According to hybrid DFT (HSE06), Ag₃PSe₄ in No. 215 has a ΔEf of -0.1 eV per atom.
At the HISS level, Mo₃S₄SeTe in No. 8 (at p = 4 GPa) shows a computed energy gap of 1.2 eV.
At the PET-OMat-S (machine-learned potential) level, CuAlTe2 in I-42d (-1.6% biaxial strain in the (001) plane) (remark: without LO-TO splitting) shows a maximum zone-center phonon frequency (no LO-TO splitting) of 316 cm⁻¹.
According to DFT (PBEsol), Al₄InSb₅ in No. 44 ((001) plane strained biaxially by +3%) (remark: without LO-TO splitting) has a maximum zone-center phonon frequency (no LO-TO splitting) of 300 cm⁻¹.
At the optB88-vdW level, CaSr₃N₂Br₂ in No. 166 shows a computed energy gap of 1.2 eV.
At the SevenNet-0 (machine-learned potential) level, InMgBr₂Cl in No. 123 shows a polycrystalline shear modulus in the Voigt-Reuss-Hill approximation of 11.29 GPa, a polycrystalline Young's modulus (Hill) of 29.94 GPa, an elastic stiffness constant C11 of 43.21 GPa, an elastic stiffness constant C12 of 19.05 GPa, an elastic stiffness constant C13 of 19.34 GPa and an elastic stiffness constant C33 of 57.28 GPa.
According to DFT (LDA), SnGe₇C₂ in No. 119 has a near-Fermi-level density of states (DOS, window half-width ≈ 0.2 eV) of 0.169 states/eV per atom, a polycrystalline shear modulus in the Voigt-Reuss-Hill approximation of 48.80 GPa, a polycrystalline Young's modulus (Hill) of 124.3 GPa, an elastic stiffness constant C11 of 146.7 GPa, an elastic stiffness constant C12 of 59.79 GPa and an elastic stiffness constant C13 of 63.24 GPa.
At the hybrid DFT (HSE06) level, Zn₃Mg₂S₄Se in No. 119 shows a min. optical phonon freq. at Γ (imag. as negative) of 59.92 cm⁻¹.
At the DFT (PBEsol) level, Pt₂CsFr₃H₄ in No. 38 ((100) plane strained biaxially by +1.5%) (remark: without LO-TO splitting) shows a maximum zone-center phonon frequency (no LO-TO splitting) of 1959 cm⁻¹.
At the hybrid DFT (HSE06) level, AgPdPtHf in No. 119 shows a min. optical phonon freq. at Γ (imag. as negative) of 111.1 cm⁻¹.
According to DFT (PBEsol), Ni₅Ag in No. 65 has an average volume per atom of 11 Å³/atom.
At the PET-OMat-S (machine-learned potential) level, CoPdAu2In in P3m1 (remark: not the ground state) shows an average volume per atom of 19 Å³/atom.
At the hybrid DFT (HSE06) level, CsNa2P in R-3m (on the lattice of CsNa2As) shows a computed minimum direct band gap of 0.787 eV.
According to DFT (LDA), Ru has a computed energy gap of 0.0 eV. Experiment gives Ru (P63/mmc) a band gap of 0 eV (a metal, no gap).
According to TPSSh, Zn₂Be₂TeS₃ in No. 8 has a computed minimum direct band gap of 2.829 eV.
At the DFT (LDA) level, BiCa₄Se₂I in No. 139 shows an orientationally averaged effective hole mass (harmonic average) of 0.351 m₀, a polycrystalline shear modulus in the Voigt-Reuss-Hill approximation of 29.07 GPa, a polycrystalline Young's modulus (Hill) of 71.45 GPa, an elastic stiffness constant C11 of 106.8 GPa and an elastic stiffness constant C12 of 14.52 GPa.
At the DFT (r2SCAN) level, Li₂GeF₆ in No. 162 shows a static εr of 7.
At the DFT (r2SCAN) level, MnRbSe₂ in No. 119 shows a computed energy gap of 0.0 eV.
According to DFT (PBEsol), Bi₃In₄Sb in No. 215 has an average volume per atom of 37 Å³/atom.
At the hybrid DFT (HSE06) level, Ge₄Se₃S in No. 8 shows a computed energy gap of 1.5 eV. Measurements on GeS0.25Se0.75 (alloy, Pnma) find a band gap of 1.27 eV (nanostructure, diffuse reflectance).
At the DFT (r2SCAN) level, Ni₃CaSr₂Si₆ in No. 12 shows an average volume per atom of 18 Å³/atom.
According to DFT (PBEsol), AgCuLa₂Ca₂P₄ in No. 8 has an average volume per atom of 24 Å³/atom.
According to DFT (PBEsol), ZnCaPH in No. 166 has an elastic stiffness constant C13 of 29.05 GPa, an elastic stiffness constant C33 of 111.7 GPa, an elastic stiffness constant C44 of 48.05 GPa, a polycrystalline Poisson's ratio ν (Hill average) of 0.196, a longitudinal wave speed cL in a polycrystal of 6.134 km/s and a polycrystalline transverse sound velocity of 3.770 km/s.
According to DFT (PBEsol), BSi₂P in No. 122 (at p = 2 GPa) has a computed energy gap of 0.2 eV.